Computed values

Formula  Space group  Method  Result  expt.
Y2Se3  C2/m  r²SCAN+rVV10  computed minimum direct band gap 2.08 eV  -
CuInSiS4  Cmcm  hybrid DFT (HSE06)  computed minimum direct band gap 0.83 eV; computed E_gap with SO coupling 0.84 eV  -
monoclinic GeO2  -  hybrid DFT (HSE06)  computed minimum direct band gap 4.15 eV; computed E_gap with SO coupling 4.15 eV; mass per unit volume 6.33 g/cm^3; ΔE vs. competing phases 31 meV per atom  GeO2 (phase not stated): density = 4.28 g/cm³; GeO2 (rutile, P42/mnm): band gap = 4.6 eV, band gap = 4.68 eV (10 K, optical absorption)
Sc2O2Se  P63/mmc  hybrid DFT (HSE06)  computed minimum direct band gap 2.82 eV; computed E_gap with SO coupling 2.03 eV  -
MgBe2Zn2Po5  C2  r²SCANh  computed minimum direct band gap 1.61 eV; mass per unit volume 6.80 g/cm^3; ΔE vs. competing phases 22 meV per atom  -
PdV2O6  C2/c  r²SCAN+U+rVV10  computed minimum direct band gap 0.71 eV  -
SnAlLiSiN4  Pc  hybrid DFT (HSE06)  computed minimum direct band gap 4.13 eV  -
Ba2P2Se6  P21/c  hybrid DFT (HSE06)  computed minimum direct band gap 3.21 eV  -